We ran r2SCAN on Ba3P4 (space group Fdd2) and found that its binding energy of a hydrogen-like donor is 48.5 meV, its orbital radius of a hydrogen-like donor is 9.0 Å and its static permittivity that screens a point charge is 16.7.
We ran r2SCAN on the neutral Va_{N} defect in tetragonal Li2GeN2 (space group I-42d) and found that its change of the net moment by a vacancy is 1 μB.
We ran r²SCAN+rVV10 on tetragonal Mn2TeO6 (space group P42/mnm) and found that its bulk modulus is 184 GPa.
When tetragonal YPd4P2 (space group P42/mnm) is calculated with r2SCAN, the calculated band gap is 0.00 eV.
We ran r2SCAN on a dilute Pr solute in ScHf3N (space group Pmn21) and found that its heat of solution of Pr is 1.25 eV, its heat of solution of Pr at saturation is 1.25 eV and its change of volume by one atom of Pr is 8.6 Å³.
When the (010) surface of orthorhombic CaZrO3 (space group Pnma) is calculated with band alignment in G0W0 (on r²SCAN's bands) (remark: from the mean of two faces 1.3 eV apart; about 1.2 eV more on a face of like energy), the ionisation energy by G0W0 at the most stable face is 6.86 eV and the electron affinity by G0W0 is 0.56 eV.
We ran r2SCAN on the (001) MnP-type VAs surface and found that its surface energy is 1.74 J/m2.
When tetragonal ErAgTe2 (space group P-421m) is calculated with r²SCAN+rVV10, the volume is 28.6 Å³/atom.
We ran r²SCAN+rVV10 on triclinic Ag16In15NbTe24Se8 (space group P1) and found that its density is 5.90 g/cm³, its energy above competing phases is 41 meV/atom and its cohesive energy is 3.14 eV/atom.
We ran r2SCAN on orthorhombic ScNiGe (space group Pnma) and found that its elongation of the equilibrium shape is 1.12, its flatness of the equilibrium shape is 1.12, its share of the equilibrium shape on its main form of face is 33 %, its mean surface energy of the equilibrium shape is 1.601 J/m², its formation energy of a 5 nm particle is -0.652 eV per atom and its sphericity of the equilibrium shape is 0.93.
When the (110) cubic AlSb surface (space group F-43m) is calculated with DD-RSH-CAM, as a correction to r²SCAN, the electron affinity by DD-RSH-CAM is 3.40 eV and the ionisation energy by DD-RSH-CAM at the most stable face is 5.21 eV. Experimentally, it has an electron affinity of 3.6 eV (single crystal, (110) face, 300 K) and an ionisation energy of 5.22 eV ((110) face).
When tetragonal NaCu4Al8 (space group I4/mmm) (ISPIN = 1) is calculated with r2SCAN, the density is 4.21 g/cm³, the cohesive energy is 3.67 eV/atom and the states at Fermi level is 0.191 per eV per atom.